First-principles data

tetragonal BaAg₂Se₂ (space group I4/mmm, #139) (at the lattice parameters of BaAg₂S₂) was studied in r²SCAN-L, where its calculated minimum direct band gap equals 1.296 eV.
Within AM05, tetragonal Zr₂NiIn (space group P4/mmm, #123) (remark: doubtful) is found to have a DOS near EF (about ±0.2 eV) of 1.047 states/eV per atom.
In experiments on ZrTe (Pnma), a = 7.391, b = 3.772, c = 6.943 Å (293 K, diffraction, on the paper's own axes). Within r2SCAN, MnP-type ZrTe (space group Pnma, #62) is found to have a mass per unit volume of 7.333 g cm⁻³, an average nearest-neighbor distance of 2.884 Å, a length of lattice vector a of 7.434 Å, a lattice parameter b of 3.811 Å, a cell parameter along the c axis of 6.997 Å and a mean bond length between the Zr site and its 8 nearest neighbours of 3.045 Å.
Within PBEsol, tetragonal AgIn₂SbTe₂ (space group I4̄m2, #119) is found to have a lowest optical phonon frequency at Γ (imaginary shown as negative) of 30.06 cm^-1.
Within PBEsol, tetragonal TiAgAl₆ (space group P4/mmm, #123) is found to have a volume per atom of 15.9 Å³/atom.
Within PET-OMat-S (machine-learned potential), trigonal HfZr₄VN₆ (space group P3m1, #156) (remark: not the ground state) is found to have a volume per atom of 11.5 Å³/atom.
Within HSE06, tetragonal ScCuMnGe₂ (space group I4̄m2, #119) (at the lattice parameters of YCuMnGe₂) is found to have a calculated VBM–CBM gap of 0.00 eV.
Within HISS, Ca2LaAlN (space group P4/mmm) (on the lattice of Ca2LaInN) is found to have a DOS near EF (about ±0.2 eV) of 0.527 states/eV per atom.
rhombohedral Ca₂BN₂Cl (space group R3̄m, #166) was studied in PBEsol (remark: without LO-TO splitting), where its highest phonon wavenumber at q = 0 (without LO–TO splitting) equals 1762 cm^-1.
cubic CrAg₃Se₄ (space group P4̄3m, #215) was studied in LDA (remark: doubtful), where its volume per atom equals 26.8 Å³/atom.
hexagonal Ga₃PAs₂ (space group P6₃mc, #186) was studied in PBEsol (remark: without LO-TO splitting), where its highest phonon wavenumber at q = 0 (without LO–TO splitting) equals 367 cm^-1.
Within r2SCAN, La3As2Te (space group Immm) is found to have a lowest optical phonon frequency at Γ (imaginary shown as negative) of 70.35 cm^-1.
Within HSE12, MgZn4Se2Te3 (space group R3m) is found to have a lowest optical phonon frequency at Γ (imaginary shown as negative) of 29.22 cm^-1.
Au4AgSn3 (space group Pmm2) was studied in PET-OMat-S (machine-learned potential), where its bulk modulus B equals 75 GPa.
CaLaSe2 (space group R-3m) was studied in r²SCAN+SOC, where its DOS near EF (about ±0.2 eV) equals 0.425 states/eV per atom and its avg. Fermi velocity vF equals 5.361 10⁵ m/s.
Within HSE06, rhombohedral MgAlPSe (space group R3m, #160) is found to have a calculated minimum direct band gap of 3.375 eV and a reciprocal of the direction-averaged inverse hole effective mass of 0.385 m₀.